Calculated properties

bixbyite La$_2$O$_3$ by revPBE+D3 → heat of formation -3.4 eV per atom; vs lab value: La2O3 (P-3m1): formation enthalpy -1794.1 kJ/mol (298 K)
GaZr$_2$ in I4/mcm, no. 140 by HSE → heat of formation -0.5 eV per atom; vs lab value: formation enthalpy -160 kJ/mol (give or take 0.022, by direct synthesis calorimetry)
olivine NiLiPO$_4$ by BLYP → heat of formation -1.9 eV per atom
In$_2$Te$_3$ in Imm2, no. 44 by HSEsol → heat of formation -0.4 eV per atom; vs lab value: In2Te3 (F-43m): formation enthalpy -47.4 kcal/mol, or -0.411 eV/atom (298 K, combustion calorimetry)